Simulation summary

[r2SCAN] TiPI (P3m1, #156), atomically thin sheet, 1L (remark: doubtful): electron affinity = 3.82 eV
[PBEsol] ordered PtGe0.5Si0.5(010) surface (P21/m, #11), film 5.5 angstroms in thickness: density of states within about 0.2 eV of the Fermi level = 0.463 states/eV per atom
[PBEsol] MoW2Ta2N5 (P3m1, #156), neutral N vacancy (V_N) (site 4 of 5), supercell of 40 atoms: density of states within about 0.4 eV of the Fermi level = 0.384 states/eV per atom
[PW91] ordered Ca0.25Sr0.75(111) surface (Pm-3m, #221), film 13.6 angstroms in thickness: calculated band gap = 0.00 eV
[PET-OMAD-S (machine-learned potential)] ordered Sn0.5Si0.25Ge0.25Se2, atomically thin sheet: formation energy = -0.27 eV/atom
[PET-MAD-S 1.6 (machine-learned potential)] ordered Ta0.5Nb0.5Ru (P4/mmm, #123), W atom occupying a Ta lattice site (W_Ta), 1 in every 8 substituted: substitution energy = 1.13 eV
[revPBE] face-centered cubic cobalt(001) surface, film 5.3 angstroms in thickness: magnetic moment = 1.81 μB/atom
[HSE06] SiGe3H, atomically thin sheet, outermost H replaced by Br: ionization potential = 5.76 eV
[PBE] NbPO5 (niobium oxyphosphate) (P4/nmm, #129), Zr atom occupying a Nb lattice site (Zr_Nb), 1 in every 4 substituted: net spin moment of the cell = 0.926 μB, largest spin moment on one atom = 0.346 μB
[rev-vdW-DF2] ordered Sn0.5Ge0.5Se (P21/m, #11): formation energy = -0.35 eV/atom
[PBEsol] Cs4SnTeS3 (R3m): formation energy = -0.95 eV/atom
[PBE+D3(BJ)] In3Al3P5As (P1, #1): electron effective mass = 0.23 m_e
[PET-OMAD-S (machine-learned potential)] In4AlAsSb4 (Cm), Cd substituting for In (site 1 of 4), 1 in 12: substitution energy = 0.49 eV
[WC] rutile hafnium oxide, C atom occupying an O lattice site (C_O), 1 in every 16 substituted (remark: doubtful: it includes the strain energy of another functional's geometry): substitution energy = 9.50 eV
[PBEsol] ordered CdHg2SnTe3.5S0.5 (I4/mmm, #139): density of states within about 0.4 eV of the Fermi level = 0.353 states/eV per atom
[LDA] 2H-SiC (P63mc), (10-10) surface, 10.7 Å film, hydrogen-capped: ionization potential = 4.91 eV
[PET-OMAD-S (machine-learned potential)] TaTiSi2 (P-6m2, #187): volume = 15.1 Å³/atom
[PBE] Cd2Hg2S3Se (R3m): lattice constant a = 4.264 Å, lattice constant c = 41.70 Å
[PET-MAD-S 1.6+D3(BJ) (machine-learned potential)] 4H-Ge (P63/mmc), (10-10) surface, 6.9 Å film, hydrogen-capped: surface energy relative to the bulk and H2 molecules = 0.482 J/m²
[r2SCAN] NbZr3HfN5 (Imm2, #44): density of states within about 0.4 eV of the Fermi level = 0.357 states/eV per atom
[PBE] wurtzite zinc oxide(10-10) surface, film 8.4 angstroms in thickness: ionization potential = 5.91 eV [measured: ionisation energy = 7.82 eV ((10-10) face)]
[PBEsol] AlGa3In2N6 (Cm, #8): mean distance from In to its 4 nearest neighbours = 2.108 Å
[LDA] TiPbCl6 (R3, #146), atomically thin sheet, 1L (remark: doubtful): ionization potential = 7.64 eV
[PBEsol] orthorhombic dinickel silicide, Au atom occupying a Ni lattice site (Au_Ni) (site 2 of 2), 6.25% Au doping: lattice constant a = 4.967 Å, lattice constant b = 3.744 Å, lattice constant c = 7.081 Å, mean distance from the doped site to its 13 nearest neighbours = 2.629 Å, change in volume per atom = 3.345 %